{"compound": "CdO", "space_group": "F-43m", "method": "HSE", "theoretical band gap E_g [eV]": 1.0, "experiment": "CdO (Fm-3m): band gap 0.84 eV (100 K, thermoreflectance)"}